Computed values

Calculations on monoclinic ordered Si0.5Sn0.5 [#8] (-1% axial strain in the [010] direction) with PBEsol yield a density of states N(E) averaged over approximately E_F ± 0.2 eV of 0.083 states/eV per atom, an E(ε) − E(0) of 0.815 meV/atom and a uniaxial stress (+ tensile, − compressive) of -0.927 GPa.
With PBE, we obtain for orthorhombic ZnSnPAs [#24] (-3% biaxial strain in (001), no Poisson relaxation) a mean nearest-neighbour (NN) spacing of 2.416 Å, a distance from zinc to the closest atom in its first coordination shell of 2.347 Å and a longest Zn–X distance (X = first-shell neighbor) of 2.441 Å.
With SevenNet-l3i5 (machine-learned potential), we obtain for monoclinic In2GaYN4 [#6] (uniaxial ε_[001] = +2%, ε_⊥ = 0) an E(ε) − E(0) of 3.946 meV/atom and a uniaxial stress (+ tensile, − compressive) of 4.062 GPa.
Calculations on trigonal ordered In0.5Ga0.5S0.25Se0.75 [#156] with PBE+D3(BJ) yield a formation energy of -0.5 eV per atom.
With r2SCAN, we obtain for scheelite-type YVO4 a directionally averaged hole effective mass (harmonic mean) of 2.182 m_0.
Calculations on orthorhombic CuBiSeCl2 [#63] with rev-vdW-DF2 yield a V/N of 23 Å3/atom.
With PBEsol, we obtain for perovskite CsCdF3 a minimum optical phonon frequency ω_min at the Γ point (imaginary modes negative) of 77.25 cm^-1.
Calculations on trigonal Ga3N2As [#156] (ε_biax = -1% in the (0001) plane) with PET-OMat-S (machine-learned potential) yield a V/N of 15 Å3/atom.
With PBE+D3(BJ), we obtain for 1T-SnSe2 [P-3m1] (+1% biaxial strain in the (0001) plane) (remark: without LO-TO splitting) a maximum zone-center phonon frequency (no LO-TO splitting) of 236 cm^-1.
With LDA, we obtain for cubic CsBi2 [#227] a V/N of 37 Å3/atom.
Calculations on tetragonal PtRhAl2 [#123] (external pressure of 12 GPa) with r2SCAN yield a density of states N(E) averaged over approximately E_F ± 0.2 eV of 0.367 states/eV per atom.
With PBE0@PBE, we obtain for orthorhombic ordered Ge0.5Si0.5O2 [#20] a calculated energy gap of 6.9 eV.
With PBE, we obtain for cubic RbBi2 [#227] a V/N of 38 Å3/atom.
Calculations on a sheet of TiS2 with PBE yield a unit-cell parameter a of 3.413 Å, a mean nearest-neighbour (NN) spacing of 2.431 Å and a vertical height h between the lowest and highest atoms of 2.846 Å.
Calculations on trigonal MoSi3C4 [#156] with PBEsol yield a density of states N(E) averaged over approximately E_F ± 0.2 eV of 0.260 states/eV per atom.
Calculations on Ni4SiGe3 [Pmn21] with r2SCAN yield a unit-cell parameter a of 3.397 Å, a unit-cell parameter b of 10.60 Å, a unit cell dimension c of 5.748 Å, a mass per unit volume of 7.711 g/cm^3, a mean nearest-neighbour (NN) spacing of 2.310 Å and a distance from silicon to the closest atom in its first coordination shell of 2.261 Å.
With PBE, we obtain for tetragonal Ti4O5 [#87] (external pressure of 3 GPa) a density of states N(E) averaged over approximately E_F ± 0.2 eV of 0.436 states/eV per atom.
With PBEsol, we obtain for L10 NiPt [#123] (spin polarisation off) a unit-cell parameter a of 2.686 Å, a unit cell dimension c of 3.531 Å, a mass per unit volume of 16.55 g/cm^3 and a mean nearest-neighbour (NN) spacing of 2.593 Å.
Experiment gives GdOF (R-3m) a = 3.868, c = 19.269 Å (powder X-ray diffraction). Experiment gives GdOF (phase not stated) a density of 7.67 g/cm³. Calculations on rhombohedral GdOF with PBEsol yield a unit-cell parameter a of 3.836 Å, a unit cell dimension c of 19.17 Å, a mass per unit volume of 7.840 g/cm^3 and a mean nearest-neighbour (NN) spacing of 2.341 Å.
With PBEsol, we obtain for tetragonal ReTcO6 [#123] a formation energy of -1.6 eV per atom.
With PBEsol+SOC, we obtain for a sheet of HfTaS2Te2 a density of states N(E) averaged over approximately E_F ± 0.2 eV of 0.519 states/eV per atom.
Calculations on a sheet of ordered PbS0.5Se0.5 with HSE06@PBE (remark: doubtful) yield an IP of 4.5 eV.
With PBE, we obtain for rhombohedral ordered Sc0.5In0.5N [#166] (uniaxial ε_[0001] = +3%, ε_⊥ = 0) an electron effective mass of 0.38 m_0.
With PET-OMat-S (machine-learned potential), we obtain for trigonal NaGe2 [#164] (remark: without LO-TO splitting) a maximum zone-center phonon frequency (no LO-TO splitting) of 238 cm^-1.